## Pb₂Zr₃O₈ [C2/m], +0.5% biaxial strain in the (010) plane
r²SCAN results
average volume per atom: 16.1 Å³ per atom

## Ti₄VGe₃ [I4/mcm], +2.4% uniaxial strain along [110]
GGA-PBEsol results
N(E) within ~0.4 eV of E_F: 0.893 states/eV per atom
energy relative to the unstrained structure: 7.232 meV atom⁻¹
uniaxial tensile stress (negative in compression): 6.438 GPa

## AlIn₃Ga₄P₆Sb₂ [Pm]
r²SCAN results
remark: doubtful: the gap is so narrow that the bands may be crossed or inverted
calculated energy gap: 0.05 eV

## CuMnO2 [P-1], +0.5% uniaxial strain along [100]
GGA-PBEsol results
calculated energy gap: 0.58 eV

## C₄Cl₃CoO₄Pb [R3]
rVV10 results
conduction-band effective mass: 1.97 m0

## TiRu₂Ni [I-4m2]
GGA-PBEsol results
remark: without LO-TO splitting
highest phonon wavenumber at q = 0 (without LO–TO splitting): 244 cm⁻¹

## ZnScAlTe4 [I-4]
GGA-PBEsol results
calculated lowest direct bandgap: 1.652 eV

## TaCo₄Al₅ [P4/mmm], +1% biaxial strain in the (001) plane, other dimensions held
r²SCAN results
⟨d_NN⟩: 2.502 Å
d_min(Al–first shell): 2.460 Å
first-shell Al bond distance (max.): 2.469 Å

## PbN3I [P21/m]
HSE results
reflectance at 589 nm: 17.63 %
index of refraction n for 589 nm light: 2.448
Im(ñ) at 589 nm: 0.000
index of refraction n for 193 nm light: 1.384
Im(ñ) at 193 nm: 1.616

## KLiMoO4 [I-4]
HSE03 results
remark: doubtful
conduction-band effective mass: 2.83 m0

## In2GaB2N5 [R3m]
r²SCAN results
calculated lowest direct bandgap: 0.778 eV

## Mn₆S₄SeTe [Cm]
PET-OMat-S (machine-learned potential) results
remark: not the ground state
Hill shear modulus: 14.21 GPa
Young's modulus (Voigt–Reuss–Hill average): 38.22 GPa
Poisson's ratio (Voigt–Reuss–Hill average): 0.345
v_L (polycrystal): 3.982 km/s
S-wave velocity of the polycrystalline material: 1.937 km/s
Debye temperature from elastic wave velocities: 223.8 K

## Hf2TiSiC4 [P3m1], P3m1 order with 30% unlike pairs
GGA-PBEsol results
average volume per atom: 13.6 Å³ per atom

## InLaPd₂ [R-3m]
PET-MAD-S 1.6 (machine-learned potential) results
bulk modulus B: 70 GPa

## Sc₂NbSbO₈ [Cmmm]
SevenNet-0 (machine-learned potential) results
lowest ω_opt(Γ) (< 0 if imaginary): 76.59 cm⁻¹

## Ta₂WMo₆ [C2/m]
HISS results
average volume per atom: 15.9 Å³ per atom

## AgCuTeO₄ [I-4]
r²SCAN results
remark: doubtful: two programs disagree under PBEsol
Im(ñ) at 589 nm: 0.481

## Ca2VInAl2S8 [P-42m]
HSE results
Hill shear modulus: 18.76 GPa
Young's modulus (Voigt–Reuss–Hill average): 48.53 GPa
C11: 56.66 GPa
C12: 27.32 GPa
C13: 17.79 GPa
C33: 127.6 GPa

## Ta₂TiMoSi₄ [Pmm2], -1% uniaxial strain along [010]
r2SCAN+SOC results
calculated energy gap: 0.00 eV

## ZrIr₂Si₃ [I4/mmm]
DFT-LDA results
remark: doubtful: it includes the strain energy of another functional's geometry
heat of formation: -0.83 eV atom⁻¹

## B2 NbRu [Pm-3m]
rSCAN results
N(E) within ~0.2 eV of E_F: 1.588 states/eV per atom
mean Fermi velocity ⟨v_F⟩: 3.304 10⁵ m/s

## C₂HCl₅ [Pnma]
HSE06+D3(BJ) results
calculated lowest direct bandgap: 6.064 eV

## Rb2MnCl6 [Fm-3m], spins parallel
r²SCAN results
average volume per atom: 26.8 Å³ per atom
experimental value: Rb2MnCl6 (Fm-3m): volume 26.45 Å³/atom (diffraction)

## Ta₂Se₅ [Pmmn], -2% biaxial strain in the (001) plane
DD-r2SCANH results
calculated lowest direct bandgap: 1.519 eV

## Ir5Co7 [P3m1]
r²SCAN results
remark: not the ground state
N(E) within ~0.4 eV of E_F: 0.827 states/eV per atom
near-E_F spin polarization: -30.10 %
maximum local spin moment: 2.136 μ_B

## AgAu5In4Sb4 [P-1], +1% biaxial strain in the (100) plane
mBEEF results
calculated energy gap: 0.00 eV

## Rb₃CrTe₄ [I-43m]
HSE results
magnetization M: 0.12 μ_B/atom

## Hf₂RhAu₃ [P4mm]
OFR2 results
N(E) within ~0.2 eV of E_F: 0.436 states/eV per atom

## Ti₂Ag₃ [I4/mmm], at 5 GPa
r²SCAN results
magnetization M: 0.43 μ_B/atom

## TaHf₇N₄ [P3m1], -1.6% biaxial strain in the (0001) plane
r²SCAN results
N(E) within ~0.4 eV of E_F: 0.518 states/eV per atom
energy relative to the unstrained structure: 10.99 meV atom⁻¹
average in-plane normal stress (+ tensile, − compressive): -7.289 GPa

## NiTa2Br12 [P-1]
rVV10 results
average volume per atom: 28.3 Å³ per atom

## CsHgScCl₆ [P312]
GGA-PBEsol results
Hill shear modulus: 4.48 GPa
Young's modulus (Voigt–Reuss–Hill average): 12.27 GPa
C11: 28.38 GPa
C12: 17.27 GPa
C13: 11.61 GPa